DFT results

InYBa2Te5 [Cmc21]; PBE; a-axis length: 4.575 angstrom; b-axis lattice constant: 20.555 angstrom; unit cell dimension c: 14.291 angstrom [experiment: a = 4.514, b = 20.087, c = 14.093 Å (153 K, diffraction, on the paper's own axes)]
3C-aluminium nitride; optB88-vdW (remark: without LO-TO splitting); top zone-centre optical mode: 646 cm-1 [experiment: AlN (F-43m): highest zone-centre phonon = 646 cm⁻¹ (film, infrared spectroscopic ellipsometry)]
Ta4AlC3 [P63/mmc]; HSE06; shear modulus of a randomly oriented polycrystal: 167 GPa; polycrystalline elastic modulus E: 410 GPa; isotropic Poisson ratio ν: 0.231; elastic stiffness c11: 483 GPa; elastic stiffness c12: 161 GPa; elastic stiffness c13: 153 GPa [experiment: shear modulus = 132 GPa, Young's modulus = 324 GPa (β, 413 MAX phase), Poisson's ratio = 0.23 (β)]
Rh2S3 (dirhodium trisulfide) [Pbcn]; BEEF-vdW; computed bandgap energy: 0.2 eV [experiment: band gap = 0.8 eV (orthorhombic, thermal gap)]
CoTiO3 (cobalt titanium trioxide) [R-3]; revPBE; a-axis length: 5.103 angstrom; unit cell dimension c: 14.115 angstrom [experiment: a = 5.066, c = 13.918 Å (ilmenite type, 298 K, X-ray diffraction)]
perovskite sodium trifluoromanganate; r²SCAN+D4; a-axis length: 5.737 angstrom; b-axis lattice constant: 7.936 angstrom; unit cell dimension c: 5.482 angstrom [experiment: a = 5.747, b = 8.004, c = 5.548 Å (diffraction, on the paper's own axes)]
rock-salt KCl [Fm-3m]; LAK; elastic stiffness c33: 58.2 GPa; elastic stiffness c44: 6.8 GPa; elastic stiffness c66: 6.8 GPa [experiment: C44 = 6.27 GPa (single crystal, 298 K, adiabatic)]
Ba2ZnWO6 [Fm-3m]; r²SCAN0; a-axis length: 8.084 angstrom [experiment: a = 8.118 Å (powder XRD)]
NdVO4 (neodymium orthovanadate) [I41/amd]; HSEsol; formation enthalpy: -3.2 eV/atom
CrSb2 (chromium diantimonide) [Pnnm]; vdW-DF3-opt2; a-axis length: 6.002 angstrom; b-axis lattice constant: 6.859 angstrom; unit cell dimension c: 3.293 angstrom [experiment: a = 6.027, b = 6.874, c = 3.272 Å (diffraction, on the paper's own axes)]
xenotime thulium(III) phosphate; PBE+D3; elastic stiffness c33: 374 GPa; elastic stiffness c44: 81.4 GPa; elastic stiffness c66: 21.2 GPa [experiment: C44 = 67 GPa (zircon, earlier measurement), C66 = 16 GPa (zircon, earlier measurement)]
Pd(IO3)2 (palladium(II) iodate) [Pbca]; HSE06; a-axis length: 6.245 angstrom; b-axis lattice constant: 6.398 angstrom; unit cell dimension c: 14.717 angstrom [experiment: a = 5.839, b = 6.037, c = 15.071 Å (293 K, diffraction, on the paper's own axes)]
spinel zinc gallium oxide; PBEsol (remark: of the electrons alone, at long wavelengths); refractive index n: 2.06; double refraction: 0.000 [experiment: refractive index = 1.948 (spinel, single crystal, at 600 nm, ellipsometry)]
tetragonal silver gallium disulfide; r²SCAN+rVV10 (remark: the highest of several in any direction); longitudinal-optical (LO) phonon frequency at the Brillouin zone center: 395 cm-1
Tl3PS4 (thallium tetrathiophosphate) [Pnma]; PBEsol; a-axis length: 8.733 angstrom; b-axis lattice constant: 10.641 angstrom; unit cell dimension c: 8.947 angstrom [experiment: a = 8.733, b = 10.849, c = 8.959 Å (diffraction, on the paper's own axes)]
perovskite potassium metatantalate; revPBE+D3; shear modulus of a randomly oriented polycrystal: 126 GPa; polycrystalline elastic modulus E: 311 GPa; isotropic Poisson ratio ν: 0.229; elastic stiffness c11: 430 GPa; elastic stiffness c12: 71.1 GPa; elastic stiffness c13: 71.1 GPa [experiment: shear modulus = 124 GPa, Young's modulus = 316 GPa, Poisson's ratio = 0.27, C11 = 434.4 GPa (cubic perovskite, single crystal, Brillouin scattering), C12 = 102.7 GPa (cubic perovskite, single crystal, Brillouin scattering)]